PBE0 run on lanthanum lutetium oxide (space group I4/mcm) finished: calculated E_g = 5.08 eV [measured: LaLuO3 (Pnma): optical gap = 5.6 eV (at an unstated temperature, on a single crystal)]
AM05 run on Al₃As₂Sb (space group Pm) finished: calculated E_g = 0.96 eV